Calculated properties

We ran MGGAC on In3Ga5Se5S3 in P3m1, No. 156 (under biaxial strain of +1.5% in the (0001) plane) and found that its calculated minimum direct band gap is 1.707 eV.
When NaCaLaBr6 in P3, No. 143 is calculated with DD-RSH-CAM, the calculated minimum direct band gap is 6.239 eV.
When AlN in P42/mnm, No. 136 (external pressure of 6 GPa) is calculated with DD-RSH-CAM, the calculated minimum direct band gap is 6.273 eV. Experimentally, AlN (F-43m) has a smallest direct gap of 5.93 eV (film, spectroscopic ellipsometry).
When MgCd2S3 in I-4m2, No. 119 is calculated with HSE06, the calculated minimum direct band gap is 2.768 eV.